hybrid DFT (HSE06) gives ordered Hf₀.₅Zr₀.₅PtPd₂ in #123 a calculated E_gap of 0.00 eV.

hybrid DFT (HSE06) predicts that HfVS₂Se₂ in #164 (remark: doubtful) has a calculated E_gap of 0.37 eV.

hybrid DFT (HSE06) predicts that melilite-type Ba₂CuGe₂O₇ has a calculated E_gap of 3.62 eV.

DFT (r2SCAN) predicts that Ti₄InN₂S in #187 ((112̄0) biaxial strain, ε = +2.4%) has a calculated E_gap of 0.00 eV.

DFT (r2SCAN) predicts that FeIn₂SnO₆ in #148 ((101̄1)-layered antiferromagnetic order) has a calculated E_gap of 0.00 eV.

AM05 gives V₂Ni₃ in #63 a calculated E_gap of 0.00 eV.

HISS predicts that Co6CdHg2Si3 in Cmmm has a calculated E_gap of 0.00 eV.

DFT (r2SCAN) predicts that Pd2Cu2Sn in C2/m (+3% biaxial strain in the (001) plane) has a calculated E_gap of 0.00 eV.

DFT (r2SCAN) predicts that CuTiNS in #166 (keeping the CuHfNS lattice) has a calculated E_gap of 0.00 eV.

hybrid DFT (HSE06) predicts that LuAu2 in P6/mmm (+2.4% uniaxial strain along [0001]) has a calculated E_gap of 0.00 eV.

DFT (r2SCAN) predicts that La2Li3AlPb4 in P-4m2 has a calculated E_gap of 0.00 eV.

hybrid DFT (HSE06) predicts that InB₃P₂Sb₂ in #35 has a calculated E_gap of 0.00 eV.

hybrid DFT (HSE06) gives BaBi in P-6m2 a calculated E_gap of 0.00 eV.

HSE12s predicts that Ru₇In₃ in #12 has a calculated E_gap of 0.00 eV.

DFT (PBEsol) gives Au₂AgZn in #123 a calculated E_gap of 0.00 eV.

evGW@r²SCAN predicts that Sr3CdO4 in Pm-3m has a calculated E_gap of 2.21 eV.

DFT (r2SCAN) predicts that IrCo₃Ni in #44 ((010) biaxial strain, ε = -2%) has a calculated E_gap of 0.00 eV.

hybrid DFT (HSE06) gives alpha-Li₃N ((0001) plane strained biaxially by +2%, remaining dimensions unchanged) a calculated E_gap of 1.92 eV. When unstrained Li3N (P6/mmm) is measured, the band gap is 2.2 eV (300 K).

HISS predicts that CaPdGa₂Ge in #107 has a calculated E_gap of 0.00 eV.

DFT (PBEsol) gives ordered Rb₁.₅Cs₀.₅AgBi in #6 a calculated E_gap of 0.77 eV.

hybrid DFT (HSE06) predicts that InAlNSb in #26 has a calculated E_gap of 0.00 eV.

r²SCAN+D3(BJ) predicts that Si2HCl5 in P21/c (at 1 GPa) has a calculated E_gap of 5.15 eV.

DFT (LDA) gives SnSSe in #186 a calculated E_gap of 0.46 eV. In experiments on SnSSe (alloy, P-3m1), the band gap is 1.59 eV (nanostructure, diffuse reflectance).

r²SCAN0 predicts that La₅AgS₈ in #82 ((100) plane strained biaxially by +1.6%, remaining dimensions unchanged) has a calculated E_gap of 3.45 eV.